DFT results

| crystal | space group | system | functional | remark | result | lab value |
|---|---|---|---|---|---|---|
| (001)-oriented α-TiPt surface | - | - | r2SCAN+rVV10 | - | E_surf 2.29 J m⁻² | - |
| ordered Ba0.75Sr0.25Al2 | P4/mmm | - | r²SCAN | - | ΔEf -0.23 eV/atom | - |
| Ce2Os2I | P-6m2 | - | r²SCAN | - | crystal density 9.17 g/cm^3; crystal binding energy relative to isolated atoms 5.73 eV/atom; density of states at the Fermi level 0.721 per eV per atom | - |
| K2ThC6 | C2/c | - | r2SCAN+rVV10 | - | magnetic moment 0.00 μB/atom | - |
| Ra2CuO2I | R-3m | - | r2SCAN+rVV10 | - | magnetic moment 0.00 μB/atom | - |
| (010)-oriented GaTeCl surface | Pnnm | against: Si | HSE06, with the vacuum from r2SCAN+rVV10 | - | ionization potential from the HSE06 hybrid functional 7.04 eV; electron affinity (EA) from the HSE06 hybrid functional 4.01 eV | - |
| Y2NiIn | Cmcm | interstitial H | r²SCAN | - | binding energy Eb of one inserted H atom 1.20 eV; ΔV on adding one H atom 0.2 Å³; H-induced change in net cell magnetic moment (one atom added) 1.98 μB | - |
| SrCuSi | P63/mmc | - | r2SCAN+rVV10 | - | magnetic moment 0.00 μB/atom | - |
| AlOCl | Pmmn | (001) surface | r2SCAN+D4 | - | E_surf 0.10 J m⁻² | - |
| GaP, doped with 10^17.75 cm⁻³ C, grown at 1000 °C with anion share 0 and 10^−2 bar of hydrogen, annealed at 500 °C | - | - | HSE (33% exact exchange) defect energies in mass action | in holes, at the solubility limit | log10 of the doping limit in cm⁻³ 15.72 | - |
| Cd3PCl3 | P-3m1 | - | r2SCAN+rVV10 | - | volume per atom 25.6 Å3/atom | volume 25.71 Å³/atom (diffraction) |
| Zn2ScO2N | R-3m | - | HSE06+D3 | - | magnetic moment 0.00 μB/atom | - |